| formula | symmetry | system | functional | remark | result | measured |
|---|---|---|---|---|---|---|
| MgIn₂Se₂Te₂ | C2 | -2.4% biaxial strain parallel to (001) | SevenNet-0 (machine-learned potential) | - | energy relative to the unstrained cell 6.249 meV/atom; mean in-plane stress, positive in tension -1.244 GPa | - |
| intermetallic Nb₂Co₃Al | P4/mmm | - | PET-OMat-S (machine-learned potential) | without LO-TO splitting | top optical phonon 332 cm-1 | - |
| zirconium niobium aluminum carbide Zr₃NbAl₂C₂ | P3m1 | constrained to the Zr₃NbIn₂C₂ lattice | HSE12 | - | density of states within about 0.2 eV of the Fermi level 0.232 states/eV per atom | - |
| magnesium vanadium fluoride MgVF₆ | C2/m | - | PBEsol | - | net moment 0.12 μB/atom | - |
| Se | Pm3̄m | P = 1.5 GPa | HSE06 | - | volume 21.2 Å³/atom | Se (P21/c) at ambient pressure: volume = 28.47 Å³/atom (173 K, diffraction) |
| PbCd₃Se₃Te | Pmm2 | - | r²SCAN | - | energy of formation -0.61 eV/atom | - |
| nickel cadmium fluoride NiCdF₆ | R3̄ | uniaxial strain ∥ [0001]: +2% | PBEsol | - | volume 12.3 Å³/atom | - |
| AlB2N2Sb | P3m1 | on the lattice of AlB2N2As | OFR2 | - | density of states within about 0.2 eV of the Fermi level 0.147 states/eV per atom | - |
| In₂Ga₄Te₅Se | Cm | -3% biaxial strain parallel to (010) | HSE06+D3 | - | computed band gap 1.37 eV | - |
| intermetallic Ta₈Co | I4/mmm | -1% biaxial strain parallel to (001) | r2SCAN+rVV10 | - | computed band gap 0.00 eV | - |
| intermetallic NbAg₂ | P6/mmm | under +2.25% shear between [0001] and [11̄00] | PET-MAD-S 1.6 (machine-learned potential) | - | energy relative to the unstrained cell 0.629 meV/atom; shear stress 0.530 GPa | - |
| intermetallic CrWFe₁₀ | Cm | - | PBEsol | - | mean distance from the Fe site to its 12 nearest neighbours 2.451 Å | - |
| WCoRu3 | Cm | +0.5% uniaxial strain along [001] | PBEsol | - | volume 13.2 Å³/atom | - |
| intermetallic Ti₃Cu | Pm3̄m | +1% biaxial strain parallel to (110) | EAM (force field) | - | energy relative to the unstrained cell 1.873 meV/atom; mean in-plane stress, positive in tension 1.817 GPa | - |
| gallium aluminum arsenide GaAl₂As₃ | P3m1 | +1.2% biaxial strain parallel to (0001) | r²SCAN | - | mean electron mass 0.11 m_e | - |
| intermetallic CrIr₂Zn | P4/mmm | - | MACE-MPA-0 (machine-learned potential) | - | lowest optical phonon at the zone centre (negative if imaginary) 91.08 cm⁻¹ | - |
| intermetallic Ru₄Fe₂NiAl₇ | C2/m | - | HISS | - | computed band gap 0.00 eV | - |
| Cd₆S₂SeTe₃ | P3m1 | - | r²SCAN | - | density 5.406 g/cm³; mean distance to the nearest neighbour 2.663 Å; lattice constant a 4.426 Å; lattice constant c 21.73 Å; mean distance from the Cd site to its 4 nearest neighbours 2.717 Å | - |
| intermetallic MnRh₂Ga | Fm3̄m | moments at tetrahedral angles | PBEsol | - | computed band gap 0.00 eV | - |
| Cs₂YbBrCl₃ | Cmme | - | r²SCAN | - | mean electron mass 0.43 m_e | - |
| MgLi₂SiTe₄ | I4̄2m | - | PET-MAD-S 1.6 (machine-learned potential) | - | lowest optical phonon at the zone centre (negative if imaginary) 53.77 cm⁻¹ | - |
| intermetallic Hg₃Ag | Pmm2 | - | WC | doubtful: it relaxed to a cell whose proportions differ from the given one's by over 8% | density of states within about 0.2 eV of the Fermi level 0.239 states/eV per atom; mean Fermi velocity 12.40 10⁵ m/s | - |
| yttrium indium nitride Y₃InN₂ | P6₃/mmc | P = 8 GPa | PBEsol | - | density of states within about 0.4 eV of the Fermi level 0.415 states/eV per atom | - |
| intermetallic MnFe₃Ni₁₂ | P4/mmm | constrained to the MnPd₃Ni₁₂ lattice | HISS | - | computed band gap 0.00 eV | - |